DFT results

orthorhombic Rb<sub>2</sub>Te<sub>3</sub> (space group #71) | DFT-LDA | density: 5.05 g/cm³ | energy above competing phases: -37 meV/atom
cubic Na<sub>3</sub>Se<sub>4</sub>Ta (space group #217) | HSE | calculated band gap: 2.40 eV
orthorhombic GaPt<sub>6</sub>U (space group #65) | r²SCAN | energy of formation: -0.64 eV/atom
orthorhombic Ir<sub>8</sub>Li<sub>3</sub>Si<sub>8</sub>Ta<sub>5</sub>Ti<sub>3</sub> (space group #38) | an optimally tuned hybrid (PBE-based, with a spin-orbit correction) | calculated excess of the least direct gap over the band gap, by the optimally tuned hybrid: 0.22 eV
trigonal C<sub>3</sub>Tl<sub>2</sub>Zr<sub>4</sub> (space group #164) | r²SCAN | energy of formation: -0.73 eV/atom
beta-SSn | optB86b-vdW | calculated band gap: 0.29 eV; vs lab value: SSn (alpha-SSn, orthorhombic Pnma): band gap = 1.05 eV
orthorhombic AsCo<sub>3</sub>GaSiTa<sub>3</sub> (space group #21) | HSE | calculated band gap: 1.35 eV
tetragonal Ac<sub>4</sub>BaP<sub>4</sub>S (space group #87) | r²SCAN | net moment: 0.00 μB/atom
triclinic NH<sub>4</sub>KC<sub>2</sub>O<sub>4</sub>·H<sub>2</sub>O (space group #2) | r2SCAN+rVV10 | calculated band gap: 3.83 eV
NbSi2 (space group Ccce) | GGA-PBEsol | density: 5.74 g/cm³ | energy above competing phases: 9 meV/atom | states at Fermi level: 0.38 per eV per atom; vs lab value: NbSi2 (P6222): density = 5.659 g/cm³ (X-ray)
triclinic AlCa<sub>2</sub>LiMg<sub>2</sub>N<sub>4</sub> (space group #2) | r2SCAN+U ΔSCF, scaled to measurement | estimated energy of Ce³⁺'s lowest 4f-5d absorption: 1.85 eV
monoclinic BaMo<sub>6</sub>N<sub>39</sub>Ti<sub>30</sub> (space group #8) | r²SCAN | density: 5.76 g/cm³ | energy above competing phases: 35 meV/atom | cohesive energy: 6.42 eV/atom | states at Fermi level: 0.36 per eV per atom
orthorhombic Ba<sub>2</sub>Hf<sub>3</sub>O<sub>10</sub>S<sub>2</sub>Sr<sub>4</sub> (space group #64) | HSE | calculated band gap: 3.92 eV
orthorhombic Bi<sub>2</sub>Te<sub>3</sub> (space group #62) | optB86b-vdW | density: 7.71 g/cm³ | energy above competing phases: 51 meV/atom; vs lab value: Bi2Te3 (R-3m): density = 7.5 g/cm³ (solid at its melting point)
rhombohedral InNaS<sub>2</sub> (space group #166) | HSE06 with spin-orbit coupling | excess of the least direct gap over the band gap by HSE06 with spin-orbit coupling: 0.23 eV | narrowing of HSE06's band gap by spin-orbit coupling: 0.00 eV
o-MnO<sub>3</sub>Y | r2SCAN+U | shear modulus: 78 GPa | Young's modulus: 204 GPa
tetragonal O<sub>5</sub>V<sub>2</sub> (space group #85) | HSEsol | calculated least direct gap: 2.48 eV | density: 3.37 g/cm³ | energy above competing phases: -29 meV/atom; vs lab value: O5V2 (Pmmn): smallest direct gap = 2.3 eV (powder, diffuse reflectance), density = 3.357 g/cm³
trigonal Re<sub>3</sub>RuTi<sub>5</sub> (space group #156) | r²SCAN (remark: the magnetic order is undecided) | net moment: 0.00 μB/atom
cubic GaMg<sub>2</sub>Pt (space group #225) | r²SCAN | volume: 16.6 Å³/atom
Ac2Th2O7 (space group Fd-3m), no spin | r²SCAN | energy of formation: -3.88 eV/atom
(0001) trigonal Ge<sub>5</sub>Ni<sub>3</sub>Si surface (space group #156) | RPBE | adsorption energy of CO by RPBE: -0.39 eV
PtTi15O32 (space group Fmmm) | r²SCAN | shear modulus: 115 GPa | Young's modulus: 297 GPa
cubic Al<sub>2</sub>Ir<sub>4</sub>Nb<sub>3</sub>Sb<sub>3</sub> (space group #215) | r2SCAN+rVV10 | shear modulus: 75 GPa | Young's modulus: 199 GPa
Sc3HfC3 (space group I4132) | r2SCAN+rVV10 | density: 5.63 g/cm³ | energy above competing phases: 27 meV/atom | cohesive energy: 6.82 eV/atom | states at Fermi level: 0.06 per eV per atom